DFT results

We ran PBEsol on Sc2InAl2N5 [R-3m] (+3% biaxial strain parallel to (0001)) and found that its strain perpendicular to the (0001) plane is -1.195 %.
We ran MACE-MPA-0 (machine-learned potential) on MnCo3 [P-6m2] and found that its volume per atom is 10.7 Å^3/atom.
When CuTaS3 [Pnma] (+2.4% biaxial strain parallel to (001)) is calculated with PW91, the hole conductivity effective mass (directional harmonic mean) is 1.109 mₑ.
When Ge4Si [Imma] (-0.75% biaxial strain parallel to (010)) is calculated with GFN1-xTB (tight binding), the strain energy is 1.141 meV per atom and the direction-averaged in-plane stress σip (positive for tension) is -1.021 GPa.
When Na2In2S3 [C2/m] is calculated with PET-MAD-S 1.6 (machine-learned potential), the enthalpy of formation is -1.06 eV atom⁻¹.
We ran MACE-MPA-0 (machine-learned potential) on MoNi [P4/mmm] (+0.8% biaxial strain in the (001) plane) and found that its strain energy is 1.728 meV per atom and its direction-averaged in-plane stress σip (positive for tension) is 2.576 GPa.
When Zn [P6/mmm] is calculated with PBE+D3, the N(E) within ~0.2 eV of EF is 0.312 states/eV per atom and the ⟨vF⟩ is 12.57 10⁵ m/s.
In experiments on unstrained AlAs (F-43m), the electronic permittivity is 8.16 (300 K). When zinc-blende AlAs [F-43m] (-3% biaxial strain in the (110) plane) is calculated with PBEsol, the lowest ω_opt(Γ) (< 0 if imaginary) is 365.4 1/cm and the relative permittivity εr (electronic contribution, averaged over directions) is 9.436.
When LiVF4 [I41md] (+3.6% biaxial strain parallel to (100)) is calculated with PBEsol (remark: doubtful), the N(E) within ~0.4 eV of EF is 0.503 states/eV per atom and the spin polarization near the Fermi level is 100 %.
Experimentally, Al (Fm-3m) has a volume of 16.41 Å³/atom (diffraction). When dhcp Al is calculated with optB88-vdW, the volume per atom is 16.7 Å^3/atom.
We ran PET-OMat-S (machine-learned potential) on V2WCN2 [Amm2] and found that its volume per atom is 9.4 Å^3/atom.
When La2LuInO6 [R3] is calculated with MACE-MPA-0 (machine-learned potential), the bulk modulus is 121 GPa.
When CuCl (P63mc) is measured, a = 3.91, c = 6.42 Å (high-temperature form, above 412 C). When CuCl (phase not stated) is measured, the density is 4.14 g/cm³ (cubic crystals). We ran PBEsol on wurtzite CuCl [P63mc] and found that its a is 3.715 Å, its c is 6.187 Å, its mass density is 4.447 g/cm^3, its mean NN distance is 2.272 Å and its closest interatomic contact involving copper is 2.272 Å.
We ran PBE on BaAu4S6 [R-3m] and found that its enthalpy of formation is -0.30 eV atom⁻¹.
When LiInIr4O8 [F-43m] is calculated with PBEsol, the N(E) within ~0.4 eV of EF is 0.332 states/eV per atom.
When In2S3 [Cc] is calculated with PBEsol, the electron effective mass is 0.19 mₑ.